Task: estimate the r2SCAN+U+rVV10 result for monoclinic MnAgCl₄ (C2/c).
Answer: volume 22.9 Å³ per atom

Q: What does r2SCAN meta-GGA give for tetragonal NiCaCN (P4/nmm)?
A: The volume is 11.0 Å³ per atom.

Task: estimate the r2SCAN meta-GGA result for monoclinic Bi₂ZnPd₇As₂ (C2/m).
Answer: volume 18.8 Å³ per atom

When Ca3PI3 (I4132) is measured, the volume is 33.35 Å³/atom (diffraction).
Task: estimate the r2SCAN+rVV10 result for cubic Ca₃PI₃ (I4₁32).
Answer: volume 32.9 Å³ per atom

Q: What does r2SCAN+U give for trigonal Mn₂MgRb₃F₉ (P3̄m1)?
A: The volume is 14.6 Å³ per atom.

Q: What does r2SCAN+rVV10 give for tetragonal Sc₅SbTe₄ (I4/m)?
A: The volume is 25.2 Å³ per atom.

Task: estimate the r2SCAN meta-GGA result for tetragonal Pd₂GdGe₂ (I4/mmm).
Answer: volume 18.4 Å³ per atom

Task: estimate the r2SCAN+rVV10 result for orthorhombic CuP₂Se (Pbca).
Answer: volume 18.9 Å³ per atom

Q: What does r2SCAN meta-GGA give for hexagonal Rh₆CaSiSb₃ (P6̄m2)?
A: The volume is 17.1 Å³ per atom.

Q: What does r2SCAN meta-GGA give for tetragonal In₆BaGe₂ (P4/mmm)?
A: The volume is 26.9 Å³ per atom.

Experimentally, FeBO3 (R-3c) has a volume of 8.95 Å³/atom (diffraction).
Task: estimate the r2SCAN+U result for FeBO3 (Pnma).
Answer: volume 9.3 Å³ per atom

Q: What does r2SCAN meta-GGA give for tetragonal Ga₄Nb₂Ca (I4/mmm)?
A: The volume is 18.2 Å³ per atom.

Task: estimate the r2SCAN meta-GGA result for hexagonal PuKO₂ (P6₃/mmc).
Answer: volume 17.4 Å³ per atom

Task: estimate the r2SCAN+U+rVV10 result for monoclinic Ti₂KCl₇ (P2₁/m).
Answer: volume 24.9 Å³ per atom

Task: estimate the r2SCAN+rVV10 result for Y4SnSb2Se (P2/m).
Answer: volume 28.3 Å³ per atom

Task: estimate the r2SCAN meta-GGA result for NbFe3Al2 (C2/m).
Answer: volume 13.2 Å³ per atom

Q: What does r2SCAN meta-GGA give for Pb2TeO6 (P-31c)?
A: The volume is 15.4 Å³ per atom.

Q: What does r2SCAN meta-GGA give for monoclinic Ta₄Ti₂Ge₃C₃ (C2/c)?
A: The volume is 13.8 Å³ per atom.

Task: estimate the r2SCAN+rVV10 result for orthorhombic C₁₂H₁₂Br₂CdN₄O₆ (Fdd2).
Answer: volume 11.6 Å³ per atom

Q: What does r2SCAN meta-GGA give for orthorhombic RhPtBa₂N₂ (Pmmm)?
A: The volume is 20.8 Å³ per atom.

Task: estimate the r2SCAN meta-GGA result for hexagonal Sn₃PdRh₂La₃ (P6̄2m).
Answer: volume 23.3 Å³ per atom

Q: What does r2SCAN meta-GGA give for cubic AlPtSi (F4̄3m)?
A: The volume is 16.2 Å³ per atom.

Task: estimate the r2SCAN meta-GGA result for BaMgAg (P-62m).
Answer: volume 31.2 Å³ per atom

Q: What does r2SCAN meta-GGA give for hexagonal AlZn₂Ni (P6₃/mmc)?
A: The volume is 13.6 Å³ per atom.